HLE17 predicts that MgTiF6 (Fm-3m) has a calculated smallest direct gap of 4.570 eV. r2SCANh predicts that CaMo2O4 (I41/amd) (uniaxial strain ∥ [100]: +3.6%, transverse dimensions constant) has a calculated smallest direct gap of 1.976 eV and a largest spin moment on one atom of 2.305 μB. HSE06 predicts that ordered In0.8Ga0.2As0.2Sb0.8 (Imm2) (pressure: 1.5 GPa) has a calculated smallest direct gap of 0.356 eV. SCAN0 gives MgHg2Se2Te (Imm2) a calculated smallest direct gap of 1.566 eV. HSE06 predicts that CdZnSe2 (P-4m2) has a calculated smallest direct gap of 1.820 eV. In experiments on CdZnSe2 (alloy, F-43m), the band gap is 2.1 eV (experimental value quoted from Adachi's 2009 compilation). HSE06 gives SiS2 (Pnnm) a calculated smallest direct gap of 1.929 eV. PBEsol gives ordered Ba0.5Sr0.5AlGaO4 (P-3) (ε_biax = +0.5% in the (0001) plane) a calculated smallest direct gap of 3.553 eV. LDA gives YAsO3 (R3m) a calculated smallest direct gap of 4.378 eV. optB88-vdW predicts that M'-LuTaO4 (P2/c) (-1.2% biaxial strain in the (100) plane) has a calculated smallest direct gap of 4.416 eV. optB86b-vdW gives Ga3AlN4 (R3m) a calculated smallest direct gap of 2.194 eV. Experiment gives Ga3AlN4 (alloy, P63mc) a band gap of 3.95 eV (film, 106 nm, 300 K, spectroscopic ellipsometry). r2SCAN+D3(BJ)-ATM predicts that VS2IBr (P-1) (in the unit cell of NbS2IBr) has a calculated smallest direct gap of 1.053 eV. mTASK predicts that Pb3MgSe2Te2 (R3m) (-1% biaxial strain in the (10-10) plane) has a calculated smallest direct gap of 1.789 eV. RS-DDH gives Mg2TiO4 (P-3m1) a calculated smallest direct gap of 7.248 eV. PBEsol gives TlGa4AlP6 (P3m1) a calculated smallest direct gap of 0.748 eV. AM05 gives Pb6CdSe7 (I4/mmm) (ε_biax = +1% in the (110) plane) a calculated smallest direct gap of 0.650 eV. HSE06 gives GeCu2O4 (Fddd) ((110) in-plane biaxial strain of +2%, no out-of-plane cell relaxation) a calculated smallest direct gap of 3.645 eV, a largest spin moment on one atom of 0.761 μB, an energy relative to the unstrained cell of 6.770 meV/atom and a mean in-plane stress, positive in tension of 4.801 GPa. In experiments on GeCu2O4 (I41/amd), the ordered moment is 0.89 μB (for Cu, roughly, at 2 K, by neutron diffraction, on a powder). HSE06 gives ZnTiF6 (C2/m) a calculated smallest direct gap of 6.679 eV. PBEsol gives Cs4ZnP2 (R-3m) (+0.8% biaxial strain in the (0001) plane) a calculated smallest direct gap of 1.216 eV. evGW0@r2SCAN gives ZnO (P63mc) (ε_biax = +1% in the (11-20) plane) a calculated smallest direct gap of 2.544 eV. Experimentally, unstrained ZnO (wurtzite, P63mc) has a band gap of 3.2 eV. DD-PBE0 gives Ag6AsPS8 (Pm) (-0.8% uniaxial strain along [100]) a calculated smallest direct gap of 1.778 eV. HSE06 gives InBiTa2O8 (P-1) (ε_biax = -0.8% in the (001) plane) a calculated smallest direct gap of 4.525 eV, an energy relative to the unstrained cell of 1.311 meV/atom and a mean in-plane stress, positive in tension of -2.091 GPa. r2SCAN predicts that RbYSeTe (R3m) has a calculated smallest direct gap of 2.643 eV. HSE06 gives ordered Sc0.5In0.25Al0.25N (C2/m) (uniaxial strain ∥ [100]: -2.4%, transverse dimensions constant) a calculated smallest direct gap of 3.069 eV. HSE06 gives chalcopyrite CuInS2 (I-42d) (ε_biax = -2% in the (100) plane) a calculated smallest direct gap of 1.297 eV, an energy relative to the unstrained cell of 4.098 meV/atom and a mean in-plane stress, positive in tension of -1.540 GPa. Measurements on unstrained CuInS2 (tetragonal, I-42d) find a band gap of 1.5 eV (direct).